Crystal; Symmetry; System; experiment; Method; Remark; Result
SrTiO3; R3m; -; SrTiO3 (Pm-3m): bulk modulus 174.1 GPa (adiabatic); DFT (PBE); -; bulk elastic modulus 129 GPa
In2TeS; R-3m; -; -; PET-OMat-S (machine-learned potential); -; volume 26.9 Å^3/atom
marcasite-type RuAs2; Pnnm; -; optical gap 0.8 eV (300 K, direct, approximate); RPBE; -; calculated band gap 0.45 eV
YPtSb; F-43m; -; volume 23.05 Å³/atom (diffraction); DFT (r2SCAN); -; volume 23.8 Å^3/atom
TiSTe; P6_3mc; cell parameters taken from MoSTe; -; DFT (PBE); -; mean density of states in a window of roughly ±0.2 eV centred on EF 1.016 states/eV per atom
ordered PbZr0.5Hf0.5O3; P4mm; -; -; DFT (PBEsol); -; direction-averaged hole mass mh (harmonic mean) 0.562 m0
NiZnSn2; P-3m1; -; -; DFT (PBEsol); -; θD from the mean sound velocity 279.4 K
Gd3Fe2AlGe2; Cmcm; -; -; PBE+U; -; volume 20.6 Å^3/atom
NbW3Se8; Imm2; -; -; GFN1-xTB (tight binding); without LO-TO splitting; highest-frequency Γ mode without LO–TO splitting 303 cm⁻¹
Al3P2As; P3m1; -; -; MACE-MPA-0+D3(BJ) (machine-learned potential); -; "stiffness matrix element C44 35.44 GPa; Hill-averaged Poisson ratio 0.320; empirically predicted hardness HV 6.066 GPa; polycrystalline longitudinal sound velocity 7.256 km/s; transverse sound velocity vt of the polycrystalline aggregate 3.735 km/s; θD from the mean sound velocity 451.8 K"
CaCu5-type LaNi5; P6/mmm; at 16 GPa; LaNi5 (CaCu5 type, P6/mmm) at ambient pressure: a = 5.02, c = 3.96 Å, density 8.3 g/cm³ (X-ray density from lattice constants); DFT (PBEsol); -; "lattice constant a 4.776 Å; unit-cell edge length c 3.825 Å; calculated density 9.503 g/cc; mean nearest-neighbor separation 2.424 Å; minimum distance from La to its nearest neighbors 2.757 Å; longest La bond length in the first coordination shell 3.059 Å"
HfSiO4; F-43m; -2.25% (001) biaxial strain; -; HSE06@PBE; -; calculated min. direct gap 6.329 eV